{"compound": "TaON", "space_group": "I41md", "method": "DD-r²SCANH with spin-orbit coupling", "difference between the lowest direct and fundamental band gaps (E_dir − Eg) in DD-r2SCANH [eV]": 0.39}
{"compound": "Mg₂O₄Zr", "space_group": "Imma, No. 74", "system": "(101) slab", "method": "r²SCAN", "surface energy [J m-2]": 1.34}
{"compound": "O₄Sn₃Sr", "space_group": "P-62c, No. 190", "method": "HSE06", "cell volume per atom [A^3/atom]": 18.2}
{"compound": "Rb2PtAs2", "space_group": "Cmcm", "method": "HSE06 with spin-orbit coupling", "theoretical VBM–CBM gap [eV]": 1.25}
{"compound": "La₃O₆Sc", "space_group": "R-3, No. 148", "method": "r²SCAN+rVV10", "cell volume per atom [A^3/atom]": 16.4}
{"compound": "Zn35CrO36", "space_group": "P3m1", "method": "r²SCAN", "cell volume per atom [A^3/atom]": 11.8}
{"compound": "HoNiSi₂", "space_group": "Cmcm, No. 63", "system": "(131) slab, spin polarisation off", "method": "r²SCAN", "electron work function [eV]": 4.10}
{"compound": "AlCu₂GaTe₄", "space_group": "I-4, No. 82", "method": "HSE06", "theoretical smallest direct gap [eV]": 1.68, "density [g/cm^3]": 5.51, "energy relative to the most stable decomposition products [meV/atom]": 0, "expt.": "AlCu2GaTe4 (alloy, I-42d): band gap 1.45 eV (nanostructure)"}
{"compound": "TaAl3", "space_group": "R-3m", "method": "r²SCAN", "cell volume per atom [A^3/atom]": 16.7, "expt.": "TaAl3 (I4/mmm): volume 15.75 Å³/atom (293 K, diffraction)"}
{"compound": "Cu₂NZr₄", "space_group": "Fd-3m, No. 227", "method": "r²SCAN", "formation enthalpy [eV atom⁻¹]": -0.73}
{"compound": "NSi₃Zr₅", "space_group": "P6₃/mcm, No. 193", "system": "(0001) slab", "method": "r²SCAN", "electron work function [eV]": 3.24}
{"compound": "Bi₃GaS₆", "space_group": "R3m, No. 160", "method": "HSE06+D3", "total magnetic moment per atom [μB per atom]": 0.00}